Simulation summary

VMnFe<sub>4</sub> in P-6m2, hexagonal, using the NbMnFe<sub>4</sub> cell parameters; GGA-PBE (remark: doubtful); density of states within about 0.4 eV of the Fermi energy: 1.184 states/eV per atom; spin polarization ratio near the Fermi energy: -5.54 %; largest local magnetic moment (spin contribution): 3.363 μ_B
cubic perovskite CsCaF<sub>3</sub>; r²SCAN; minimum optical phonon frequency ω<sub>min</sub> at the Γ point (imaginary modes negative): 94.42 cm^-1; mean high-frequency relative permittivity: 2.272; mean long-wavelength refractive index: 1.507; birefringence n<sub>∥</sub> − n<sub>⊥</sub> relative to the optic axis: 0.000
Hg<sub>4</sub>Se<sub>3</sub>S in P-43m, cubic, +1.2% equibiaxial strain in (001); Stillinger-Weber (force field); E(ε) − E(0): 1.588 meV per atom; average in-plane normal stress (+ tensile, − compressive): 0.768 GPa
BiTaO<sub>4</sub> in I4<sub>1</sub>/amd, tetragonal; GGA-PBE; calculated min. direct gap: 3.441 eV [experimental value: BiTaO4 (P-1): band gap = 2.77 eV (powder, UV-visible diffuse reflectance)]
Na<sub>2</sub>FeO<sub>3</sub> in Cmc2<sub>1</sub>, orthorhombic; GGA-PBEsol; cell volume per atom: 14.0 Å³ per atom
NaSb<sub>2</sub> in C2/m, monoclinic; r²SCAN; heat of formation: -0.26 eV/atom
SnGe<sub>2</sub>SiO<sub>8</sub> in Imm2, orthorhombic, pressurized to 8 GPa; r²SCAN; hole effective mass (harmonic mean over directions): 1.296 mₑ
B20 CoSi, -0.5% equibiaxial strain in (001); PBEsol0; calculated min. direct gap: 0.810 eV
rock-salt SiC in Fm-3m, cubic; DFT-LDA; cell volume per atom: 8.1 Å³ per atom [experimental value: SiC (R3m): volume = 10.36 Å³/atom (diffraction)]
CsCl-type LiCl; WC; heat of formation: -1.62 eV/atom [experimental value: LiCl (cubic, Fm-3m): formation enthalpy = -408.8 kJ/mol (298 K)]
AgMg<sub>2</sub>InSe<sub>4</sub> in Cm, monoclinic; GGA-PBE (remark: doubtful: the gap is so narrow that the bands may be inverted); hole effective mass (harmonic mean over directions): 0.733 mₑ
GaAl<sub>2</sub>P<sub>3</sub> in P3m1, trigonal; PET-MAD-S 1.6 (machine-learned potential); minimum optical phonon frequency ω<sub>min</sub> at the Γ point (imaginary modes negative): 84.44 cm^-1
Sr<sub>2</sub>MnCoO<sub>6</sub> in P4/mmm, tetragonal; AM05 (remark: doubtful: it includes the strain energy of another functional's geometry); heat of formation: -2.07 eV/atom
Ti<sub>2</sub>TaCu<sub>3</sub> in P3m1, trigonal, pressurized to 5 GPa; GGA-PBEsol; cell volume per atom: 14.0 Å³ per atom
InSbS<sub>2</sub> in R-3m, rhombohedral; PET-OMAD-S (machine-learned potential) (remark: without LO-TO splitting); highest phonon wavenumber at q = 0 (without LO–TO splitting): 223 cm^-1
CoNi<sub>2</sub>Si<sub>6</sub> in Immm, orthorhombic, -0.5% equibiaxial strain in (001); DFT-LDA; distance from Co to its farthest first-shell neighbor: 2.285 Å; strain component in the direction normal to (001): 0.374 %
IrPt<sub>2</sub>TiSi<sub>4</sub> in Pm, monoclinic; MACE-MPA-0 (machine-learned potential); minimum optical phonon frequency ω<sub>min</sub> at the Γ point (imaginary modes negative): 61.10 cm^-1
Nb<sub>3</sub>WO<sub>8</sub> in C2/m, monoclinic, ε_[010] = -1.5%, uniaxial; GGA-PBEsol (remark: doubtful: the average over energy may be far from the value at the Fermi level itself, and can even change the other way); density of states within about 0.4 eV of the Fermi energy: 0.426 states/eV per atom
Ga3PAs2 in P3m1, +3.38% shear strain between [1-100] and [0001]; HSE06@PBE; calculated min. direct gap: 1.518 eV
HfTiC<sub>2</sub> in R-3m, rhombohedral, under biaxial strain of -2.25% in the (0001) plane, other dimensions fixed; r²SCAN; calculated band gap: 0.00 eV
Ga6Al2SbAs7 in P3m1; PBEsol+D3 (remark: doubtful: it includes the strain energy of another functional's geometry); heat of formation: -0.29 eV/atom
L12 Ni3Pt in Pm-3m; GGA-PBEsol (remark: without LO-TO splitting); highest phonon wavenumber at q = 0 (without LO–TO splitting): 264 cm^-1
HgZn<sub>3</sub>S<sub>4</sub> in P3m1, trigonal; Stillinger-Weber (force field); minimum optical phonon frequency ω<sub>min</sub> at the Γ point (imaginary modes negative): 45.29 cm^-1
LaBiAl2O6 in P3m1, at 2.5 GPa; GGA-PBE; cell volume per atom: 13.3 Å³ per atom